Computed values

[PBEsol] cubic RuTaAs (F-43m): calculated direct gap E_g,dir = 1.011 eV
[r2SCAN] orthorhombic AlZnScO4 (Imma): electron effective mass = 0.39 m_0
[LAK] hexagonal Co3YB2 (P6/mmm), under 20 GPa: mean density of states in a window of roughly ±0.2 eV centred on E_F = 0.468 states/eV per atom
[r2SCAN] delafossite InAgO2: volume per atom = 14.8 Å³/atom [measured: volume = 14.63 Å³/atom (diffraction)]
[PBEsol] Hf4CN3 (Pmmm): mean density of states in a window of roughly ±0.2 eV centred on E_F = 0.287 states/eV per atom, Voigt–Reuss–Hill shear modulus = 180.8 GPa, E_Hill = 444.8 GPa, polycrystalline Poisson's ratio ν (Hill average) = 0.230, polycrystalline longitudinal sound velocity = 6.132 km/s, transverse sound velocity v_t of the polycrystalline aggregate = 3.630 km/s
[HSE12s] hexagonal AlAuO2 (P63/mmc), using the AuRhO2 cell parameters: calculated direct gap E_g,dir = 3.417 eV
[N12-SX] rhombohedral ordered InP0.5As0.5 (R-3m): calculated direct gap E_g,dir = 0.952 eV
[rev-vdW-DF2] monoclinic PtSeS (P2/m): volume per atom = 21.0 Å³/atom
[HSE06] Y3Au3Ag3Al2Ga (Imm2), +3.6% uniaxial strain along [001]: calculated VBM–CBM gap = 0.00 eV
[r2SCAN+rVV10] orthorhombic RhTa (Cmcm): mean density of states in a window of roughly ±0.2 eV centred on E_F = 0.662 states/eV per atom, average v_F = 3.950 10⁵ m/s
[PBEsol] hexagonal Al2PdPtZr2 (P-6m2): basal-plane ρλ = 22.68 10⁻¹⁶ Ω m², c-axis resistivity–mean free path product = 5.217 10⁻¹⁶ Ω m², polycrystalline Poisson's ratio ν (Hill average) = 0.345, polycrystalline longitudinal sound velocity = 4.939 km/s, transverse sound velocity v_t of the polycrystalline aggregate = 2.403 km/s, Θ_D (elastic) = 313.8 K
[PBEsol] tetragonal Cd2AsAt (I-42d): formation energy = -0.25 eV per atom
[MACE-MPA-0 (machine-learned potential)] monoclinic SnNiZr2 (P21/m): Voigt–Reuss–Hill shear modulus = 35.06 GPa, E_Hill = 95.49 GPa, polycrystalline Poisson's ratio ν (Hill average) = 0.362, polycrystalline longitudinal sound velocity = 4.670 km/s, transverse sound velocity v_t of the polycrystalline aggregate = 2.173 km/s, Θ_D (elastic) = 267.9 K
[PBEsol] Sn2HfSiO8 (Cmmm): lowest optical phonon frequency at Γ (imaginary shown as negative) = 72.81 cm^-1, mean electronic dielectric constant ε_∞ = 4.398, long-wavelength refractive index n_∞ averaged over polarisation directions = 2.097
[r2SCAN] monoclinic Cu5Rh (P2/m): a = 3.687 angstrom, lattice parameter b = 3.612 angstrom, lattice parameter c = 5.669 angstrom, density = 9.782 g/cc, avg. NN distance r_NN = 2.520 angstrom, Rh–neighbour distance averaged over the 12 closest atoms = 2.577 angstrom
[BLYP] tetragonal CaLi2OSe (P4/mmm): volume per atom = 16.1 Å³/atom
[sX-LDA] orthorhombic MgSeO4 (Cmcm): calculated VBM–CBM gap = 5.28 eV
[v2-sregTM] orthorhombic CuNb3 (Cmmm): mean density of states in a window of roughly ±0.2 eV centred on E_F = 0.831 states/eV per atom, average v_F = 4.142 10⁵ m/s
[TM] MgPt2Zn2Ga2 (R-3m) (remark: doubtful: it includes the strain energy of another functional's geometry): formation energy = -0.50 eV per atom
[HSE12] CsHgInF6 (P312): calculated VBM–CBM gap = 5.59 eV
[HSE06] trigonal Cd3BeTe4 (P3m1): calculated direct gap E_g,dir = 1.811 eV
[MACE-MPA-0+D3(BJ) (machine-learned potential)] trigonal Zn5MgO6 (P3m1): volume per atom = 12.1 Å³/atom
[PET-OMAD-S (machine-learned potential)] orthorhombic ordered Si0.5Ge0.5 (Fmmm), -0.5% biaxial strain parallel to (001): strain-induced change in total energy = 0.478 meV/atom, mean biaxial stress (tension positive) = -0.683 GPa
[PBEsol] Nb5Pd (Cmmm): formation energy = -0.11 eV per atom
[r2SCAN+SOC] cubic Sc2C (Fd-3m): mean density of states in a window of roughly ±0.4 eV centred on E_F = 0.650 states/eV per atom
[r2SCAN] trigonal B6AsN5 (P31m): formation energy = -0.68 eV per atom
[HSE12s] cubic CdAgCa2 (Fm-3m): lowest optical phonon frequency at Γ (imaginary shown as negative) = 55.58 cm^-1
[PBEsol] tetragonal Nb3W4 (I4/mmm): volume per atom = 16.4 Å³/atom
[HISS] hexagonal TaLuN2 (P63/mmc): volume per atom = 11.4 Å³/atom
[r2SCAN] orthorhombic SnPb3S2Se2 (Cmmm) (remark: without LO-TO splitting): maximum zone-center phonon frequency (no LO-TO splitting) = 216 cm^-1
[r2SCAN+D3(BJ)] monoclinic V4Se4BrCl3 (Cm) (remark: doubtful): electron effective mass = 2.19 m_0
[MACE-MPA-0 (machine-learned potential)] cubic CuPdLaCa (F-43m): volume per atom = 23.8 Å³/atom